Calculated properties

monoclinic Co₂S₃Se₃V₂ (space group Pm, monoclinic), 1 + 1 superlattice
functional: DFT-r2SCAN
S–neighbour distance averaged over the 3 closest atoms: 2.294 angstrom
Se–neighbour distance averaged over the 3 closest atoms: 2.395 angstrom

D019 Ir₃Mo
functional: DFT-r2SCAN
mean atomic volume: 14.5 Å^3/atom
measured: volume 14.29 Å³/atom (diffraction)

orthorhombic CCdHf₂ (space group Cmcm, orthorhombic)
functional: DFT-PBEsol
heat of formation: -0.64 eV atom⁻¹

orthorhombic CoFeRu₄Sc₆ (space group Pmmm, orthorhombic), 1 + 1 superlattice
functional: DFT-PBEsol
density of states within about 0.4 eV of the Fermi energy: 0.885 states/eV per atom
electron spin polarization in an energy window around EF: -25.71 %
maximum spin magnetic moment on a single atom: 1.872 μB

rhombohedral ordered Ba₀.₅Sr₀.₅Ni₃ (space group R3̄m, rhombohedral), 2 + 2 superlattice
functional: DFT-PBEsol
mean atomic volume: 18.1 Å^3/atom

PtPdCo3 (space group Imm2)
functional: DFT-HSE06
computed electronic band gap: 0.00 eV

tetragonal BCuHg₂S₂Se₂ (space group P4̄, tetragonal), 2 + 2 superlattice
functional: DFT-r2SCAN
mean atomic volume: 20.9 Å^3/atom

tetragonal Ru₃Ta₂Ti₂W (space group P4/mmm, tetragonal), 4 + 4 superlattice
functional: DFT-PBEsol
mean atomic volume: 15.2 Å^3/atom

tetragonal Ag₈Bi₂InSb (space group P4̄m2, tetragonal), 2 + 2 superlattice
functional: DFT-r2SCAN
mean atomic volume: 21.2 Å^3/atom

Sc3BiSbTe (space group P2/m), 1 + 1 superlattice
functional: HSE12
mean atomic volume: 25.7 Å^3/atom

orthorhombic AgIn₄LiSn₂Sr₂ (space group Amm2, orthorhombic), 1 + 1 superlattice
functional: r2SCAN+SOC
density of states within about 0.4 eV of the Fermi energy: 0.217 states/eV per atom

tetragonal AlFe₂GaHf₂Ir₂ (space group P4̄m2, tetragonal), 1 + 1 superlattice
functional: v2-sregTM
computed electronic band gap: 0.23 eV

tantalum disulphide, 2D slab
functional: DFT-r2SCAN
work function Φ: 6.07 eV

monoclinic CuGaTi₄Zn₆ (space group P2/m, monoclinic), 1 + 1 superlattice
functional: DFT-PBEsol
magnetization M: 0.34 μB per atom

orthorhombic CuHf₄Pd (space group Cmmm, orthorhombic)
functional: PBEsol+DMFT
largest paramagnetic-state d-shell local moment at long times: 0.017 μB
largest instantaneous d-shell magnetic moment: 0.786 μB
quasiparticle mass renormalization: 1.004

tetragonal ordered ZnSe₀.₅S₀.₅ (space group P4̄m2, tetragonal), 4 + 4 superlattice
functional: DFT-PBEsol
harmonic average of the effective mass of holes over crystal directions: 0.346 m₀

monoclinic Ca₆S₅ (space group C2/m, monoclinic)
functional: DFT-r2SCAN
heat of formation: -2.19 eV atom⁻¹

NaLiLaBiSe4 (space group Pm), 2 + 2 superlattice
functional: DFT-HSE06
mean atomic volume: 26.3 Å^3/atom

orthorhombic CrFePt₆ (space group Pmma, orthorhombic), 2 + 2 superlattice
functional: WC
magnetization M: 0.90 μB per atom

orthorhombic ClIO₄Pb₂Sb₂ (space group Amm2, orthorhombic)
functional: MACE-MPA-0 (machine-learned potential)
mean atomic volume: 21.5 Å^3/atom

monoclinic B₃CrNb (space group C2/m, monoclinic), 2 + 2 superlattice
functional: optPBE-vdW
computed electronic band gap: 0.00 eV

tetragonal MnNbNi₂ (space group I4/mmm, tetragonal)
functional: DFT-r2SCAN
heat of formation: -0.17 eV atom⁻¹

chalcopyrite copper aluminum selenide (space group I4̄2d, tetragonal)
functional: DFT-r2SCAN
mean atomic volume: 21.6 Å^3/atom
measured: volume 21.54 Å³/atom (diffraction)

boron monoselenide, 2D slab, two layers, turned 180°, Se over Se
functional: N12-SX
computed electronic band gap: 3.46 eV